Tl2(IO3)I [P-1]
functional: r2SCAN+rVV10
calculated bandgap: 2.09 eV

U2BeB24 [P-4m2]
functional: the learned potential PET-OMATPES, at its own relaxed structure and not DFT's
MLIP-relaxed volume: 7.71 Å³ per atom
ML-potential energy of formation for structures optimised with the same potential: -0.254 eV per atom
MLIP energy above competing phases (MLIP-relaxed structures): 28 meV atom⁻¹

KSnAs3O6 [R3]
functional: r2SCAN
average electron effective mass: 1.22 m₀

RbTlWO4 [C2]
functional: r2SCAN
net magnetization: 0.00 Bohr magnetons per atom

PbCl4 [C2/c]
functional: r2SCAN+rVV10
cell volume per atom: 29.5 Å³ per atom
experiment: volume 30.40 Å³/atom (150 K, diffraction)

rock-salt LiCl
functional: r2SCAN
1/α at 30.4 nm (TDDFT): 342.5 nm
1/α at 58.4 nm (TDDFT): 10.8 nm
TD-DFT reflectivity R at λ = 30.4 nm: 0.28 %
TD-DFT reflectivity R at λ = 58.4 nm: 7.6 %
attenuation length at λ = 30.4 nm normalized to its value at λ = 58.4 nm: 31.8

ErScO3 [P63cm]
functional: r2SCAN
bulk modulus B: 169 GPa

ThCN [C2/m]
functional: r2SCAN, of the electrons alone
double refraction: 0.134
RI: 2.572

2H-MoTe2
functional: r2SCAN+D4
calculated Kane energy E_P of the lowest direct interband transition: 1.43 eV

NaZnPO4 [I-4]
functional: PBEsol
calculated bandgap: 3.92 eV

Y3Mg4Ru2 [I4/mmm]
functional: PBEsol
net magnetization: 0.00 Bohr magnetons per atom

Cu4TiS4 [I-42m]
functional: HSE06
calculated bandgap: 2.39 eV

PdPtCuGa [P4/nmm]
functional: r2SCAN
cell volume per atom: 13.8 Å³ per atom

Zr(OH)2F2·5H2O [P-1]
functional: r2SCAN+rVV10
lowest optical phonon frequency: 69 cm^-1
wavenumber of the highest vibrational mode at the Brillouin zone center with TO–LO splitting: 3767 cm^-1

SrMg2As2 [P-3m1], temperature: 300, grain: 50
functional: r2SCAN+rVV10
largest principal value of the r2SCAN BTE lattice thermal conductivity tensor at 300 K: 8.95 W/mK
lowest directional κ_L at 300 K (r2SCAN, phonon BTE): 8.49 W/mK
ratio of maximum to minimum directional lattice thermal conductivity at 300 K from the Boltzmann transport equation with the r2SCAN functional: 1.05
Tr(κ_L)/3 of the isotopically pure material at 300 K (BTE, r2SCAN functional): 8.91 W/mK
average phonon linewidth-to-frequency ratio at 300 K from the Boltzmann transport equation with r2SCAN: 0.9 %
coherence fraction κ_C/(κ_P + κ_C) at 300 K from r2SCAN BTE calculations: 1 %

ZrVO3(PO4) [P-3]
functional: PBEsol
crystal density: 2.70 g/cm^3

Pb4MnSe5 [R-3m]
functional: r2SCAN+rVV10
hole effective mass in the heaviest direction: 0.20 m₀
DOS effective mass m_d* for holes: 0.16 m₀
energy separation between the highest and second-highest valence bands at the VBM k-point: 1.13 eV
minimum VB1–VB2 splitting over states near the VBM: 0.81 eV

ScH [P-3m1]
functional: PBEsol
lowest principal resistivity ρ_min at 300 K (phonon scattering only): 22.02 micro-ohm cm
electrical resistivity anisotropy ratio (max/min): 3.87
phonon-limited electrical resistivity at 77 K from the Ziman formula: 4.19 micro-ohm cm
phonon-limited temperature coefficient of resistivity α (300 K): 0.39 % per K
electron mean free time in the Drude model at 300 K: 16.7 fs
unscreened plasma energy ħω_p calculated with the PBEsol functional: 3.17 eV

β-InSe
functional: vdW-DF3-opt2
cell volume per atom: 29.7 Å³ per atom

Cs2ThBr6 [P-3m1]
functional: r2SCAN+rVV10
frequency of the highest optical mode at q = 0 neglecting LO–TO splitting: 192 cm^-1
position of the strongest Raman peak between 120 and 400 cm⁻¹: 192 cm^-1
Raman efficiency of the most intense line between 120 and 400 cm⁻¹: 146.1 10⁻⁹ per cm and steradian
total Raman dS/dΩ (non-LO modes, 120–400 cm⁻¹): 151.6 10⁻⁹ per cm and steradian
Raman area ratio A_peak/A_total (strongest peak within 120–400 cm⁻¹ over full spectrum): 29 %

CsLuO2 [Ima2]
functional: r2SCAN
ΔE_f: -2.84 eV per atom

rhombohedral BaTiO3, gap: G0W0, wavelength: 589, thickness: 500
functional: r2SCAN+rVV10 with independent particles and G0W0's gap, where absorption reaches 1 per μm
remark: by direct transitions alone, 0.36 eV above the indirect gap
photon energy at α = 1 × 10⁴ cm⁻¹: 4.44 eV

Y2Ir3Al9 [Cmcm]
functional: r2SCAN, Reuss's bound at 300 K
Reuss bulk modulus K_R at 300 K (r2SCAN): 134.4 GPa

Rb2CdCl2F2 [I4/mmm]
functional: r2SCAN+rVV10
remark: without LO-TO splitting
highest phonon wavenumber at q = 0 (without LO–TO splitting): 337 cm^-1

SrO2 [I4/mmm], window: 60 400
functional: r2SCAN
position of the strongest Raman peak between 60 and 400 cm⁻¹: 114 cm^-1
Raman efficiency of the most intense line between 60 and 400 cm⁻¹: 195.3 10⁻⁹ per cm and steradian
total Raman dS/dΩ (non-LO modes, 60–400 cm⁻¹): 195.3 10⁻⁹ per cm and steradian
integrated intensity of the strongest Raman peak between 60 and 400 cm⁻¹ relative to the total above 50 cm⁻¹ (LO modes excluded): 59 %
frequency of the highest optical mode at q = 0 neglecting LO–TO splitting: 928 cm^-1
experiment: highest zone-centre phonon 865 cm⁻¹ (powder, Raman)

GaAlV2O8 [Cm]
functional: r2SCAN
net magnetization: 0.00 Bohr magnetons per atom

K3Be2(N3)N2 [Aea2]
functional: r2SCAN
crystal density: 2.33 g/cm^3
signed distance to the hull of all other phases (positive above): 129 meV atom⁻¹
E_coh per atom: 3.80 eV per atom

IrO3 [Cmcm]
functional: r2SCAN
lowest plasma energy E_p over electric-field directions: 0.60 eV
α_sol (flat surface): 51 %
localised surface plasmon Q factor (−ε_1/ε_2) for 633 nm light: 0.00
reflectivity at 633 nm: 42 %
T_vis (daylight, 10 nm thick film): 44 %

Cs4TeO5 [I4]
functional: HSE06
calculated minimum direct band gap: 3.41 eV
crystal density: 5.01 g/cm^3
signed distance to the hull of all other phases (positive above): -63 meV atom⁻¹

CoPtCu2Au7O2 [P3m1]
functional: r2SCAN+rVV10
cell volume per atom: 14.4 Å³ per atom

Sn2SbTe2 [I4/m]
functional: r2SCAN
α_sol (flat surface): 26 %
localised surface plasmon Q factor (−ε_1/ε_2) for 350 nm light: 2.10
reflectivity at 350 nm: 79 %
T_vis (daylight, 10 nm thick film): 12 %
reflectance difference between polarizations at 350 nm: 2 points
ratio of the second-largest to the largest principal plasma energy: 0.53

Cs3Cu3P2 [R-3m], temperature: 300
functional: Boltzmann equation in PET-MAD, on a structure that the potential relaxed and DFT didn't
ratio of coherences' conductivity κ_C to total lattice thermal conductivity at 300 K (Boltzmann equation, machine-learned force field): 13 %
relative weight of the four-phonon channel in the scattering of phonons that carry heat, from MLIP-based Boltzmann transport at 300 K: 12 %
phonon mean free path at 50% cumulative lattice thermal conductivity at 300 K (BTE, machine-learning potential): 8.6 nm